DFT results

## LiGaHfBr<sub>6</sub> (P-31c, no. 163)
r2SCAN+rVV10 results
electron eff. mass (ab plane): 1.1 mₑ
conduction-band effective mass along c: 0.79 mₑ

## SrMg<sub>2</sub>SnGe (I4mm, no. 107)
DFT-r2SCAN results
color coordinate L*: 77
a*: -2
b* value: 3
chroma C*: 4

## C12H6N2S4 (P21/c)
r2SCAN+rVV10 results
electron m* (∥ b): 4.5 mₑ
m<sub>e</sub>* (11° from [100]): 8.7 mₑ
effective mass of electrons at an angle of 11° to the normal of the ab plane: 22 mₑ

## C11H8FeN4O7 (P-1)
r2SCAN+rVV10 results
E<sub>VBM</sub> − E<sub>VBM</sub>(opposite spin): 1.01 eV
width of the fully spin-polarized energy window above the CBM: 0.14 eV

## LaY<sub>5</sub>Cu<sub>4</sub> (P4/mmm, no. 123)
DFT-r2SCAN results
stiffness matrix element C<sub>11</sub>: 105 GPa
stiffness matrix element C<sub>12</sub>: 38.2 GPa
stiffness matrix element C<sub>13</sub>: 34.3 GPa
stiffness matrix element C<sub>33</sub>: 89.8 GPa
stiffness matrix element C<sub>44</sub>: 31.5 GPa
stiffness matrix element C<sub>66</sub>: 27.6 GPa

## Fe<sub>3</sub>Ni (P2/m, no. 10)
DFT-r2SCAN results
electric field gradient V<sub>zz</sub> at Ni: -1.02 ×10²¹ V/m²
EFG asymmetry parameter η at the Ni site: 0.99
Ni quadrupolar coupling constant C<sub>Q</sub> (absolute value): 4.00 MHz
highest zero-field quadrupole resonance frequency of the Ni nuclei: 2.31 MHz

## LaIBrF (R3m)
r2SCAN+rVV10 results
hole effective mass m<sub>h</sub>* in the (001) plane: 1.1 mₑ
m<sub>h</sub>* along c: 13 mₑ

## BaMnFeAs<sub>2</sub> (I-4m2, no. 119)
DFT-r2SCAN results
per-atom electron population of the occupied Ba(5p) states: 6.0
barycentre of the filled part of the Ba 5p band referenced to the valence band edge E<sub>v</sub>: -13.98 eV
per-atom electron population of the occupied Mn(3d) states: 5.6
barycentre of the filled part of the Mn 3d band referenced to the valence band edge E<sub>v</sub>: -2.82 eV
per-atom electron population of the occupied Fe(3d) states: 6.6
barycentre of the filled part of the Fe 3d band referenced to the valence band edge E<sub>v</sub>: -2.97 eV

## RbNa<sub>2</sub>B<sub>6</sub>O<sub>10</sub>Br (Pnma, no. 62)
DFT-r2SCAN results
E<sub>f</sub>: -2.50 eV atom⁻¹

## Ru<sub>4</sub>PdGa<sub>5</sub> (P4/mmm, no. 123)
DFT-r2SCAN results
E<sub>f</sub>: -0.40 eV atom⁻¹

## Mn<sub>3</sub>O<sub>2</sub>F<sub>4</sub> (C2, no. 5)
r2SCAN+U results
NN Mn–O separation: 1.84 Å
NN Mn–F separation: 1.99 Å

## Mg3Pd12In (P4/mmm)
DFT-r2SCAN results
small-sphere absorption in water over the 400–700 nm range: 17 μm²/μm³
small-sphere absorption in water over the 700–1350 nm range: 5.6 μm²/μm³

## Ag<sub>2</sub>PoS<sub>3</sub> (Cc, no. 9)
DFT-r2SCAN results
per-atom electron population of the occupied Ag(4d) states: 9.8
barycentre of the filled part of the Ag 4d band referenced to the valence band edge E<sub>v</sub>: -3.15 eV
per-atom electron population of the occupied Po(6p) states: 3.0
per-atom electron population of the occupied S(3p) states: 4.8
barycentre of the filled part of the S 3p band referenced to the valence band edge E<sub>v</sub>: -2.95 eV

## Pt5Ga2Al (Pbam)
DFT-r2SCAN results
Pt 5d partial density of states at the Fermi level per eV per Pt atom: 0.24
Ga 4s partial density of states at the Fermi level per eV per Ga atom: 0.036
Ga 4p partial density of states at the Fermi level per eV per Ga atom: 0.25
Al 3p partial density of states at the Fermi level per eV per Al atom: 0.092

## Y<sub>2</sub>Pt<sub>3</sub>AuAl<sub>4</sub> (P-4m2, no. 115)
DFT-r2SCAN results
NN Pt–Al separation: 2.42 Å
NN Au–Al separation: 2.53 Å
NN Y–Pt separation: 3.22 Å

## wurtzite InP (P63mc)
GW (G₀W₀@r2SCAN) results
calculated band gap: 1.53 eV
experimental value: InP (P63mc): band gap = 1.42 eV (nanostructure, 300 K, photoluminescence)

## BaAu<sub>6</sub>Ge<sub>3</sub> (R3, no. 146)
DFT-r2SCAN results
unscreened free-electron (Drude) plasma energy: 3.53 eV
lowest plasmon energy: 11.00 eV
plasmonic FOM (−Re ε/Im ε) at 633 nm: 0.09
α<sub>s</sub> (opaque sample): 39 %
visible transmittance T<sub>vis</sub> at a film thickness of 10 nm: 23 %
spectral width of the indefinite-permittivity range: 0.00 eV

## La<sub>3</sub>Ga<sub>2</sub>Ge<sub>3</sub> (I4cm, no. 108)
DFT-r2SCAN results
density of states at the Fermi energy: 0.48 per eV per atom

## Ca<sub>2</sub>MgPt<sub>2</sub>Ga<sub>3</sub> (Cm, no. 8)
DFT-r2SCAN results
spectral width of the indefinite-permittivity range: 0.00 eV
average imaginary part of the interband relative permittivity (800–2500 nm): 36

## Ag<sub>2</sub>MgGeO<sub>4</sub> (I-4, no. 82)
DFT-r2SCAN results
E(VB) − E(VB−1): 0.14 eV

## BeS (P4<sub>2</sub>/mnm, no. 136)
DFT-r2SCAN results
E<sub>f</sub>: -1.16 eV atom⁻¹
experimental value: BeS (F-43m): formation enthalpy = -233 kJ/mol (298 K, thermochemical tables)

## RbSm(CO<sub>3</sub>)<sub>2</sub> (C2/c, no. 15)
DFT-r2SCAN results
⟨q<sub>Bader</sub>⟩(Rb): 0.89 e
⟨q<sub>Bader</sub>⟩(Sm): 2.34 e
⟨q<sub>Bader</sub>⟩(C): 2.36 e
⟨q<sub>Bader</sub>⟩(O): -1.33 e

## Lu<sub>2</sub>NiSn<sub>6</sub> (Cmmm, no. 65)
DFT-r2SCAN results
Im ε<sub>inter</sub> at ħω = 3 eV: 18
Im ε<sub>inter</sub> at ħω = 5 eV: 7.5

## PdH<sub>2</sub>S<sub>4</sub>O<sub>14</sub> (P2<sub>1</sub>/c, no. 14)
r2SCAN+rVV10 results
NN H–O separation: 1.01 Å
NN S–O separation: 1.42 Å
NN Pd–O separation: 2.20 Å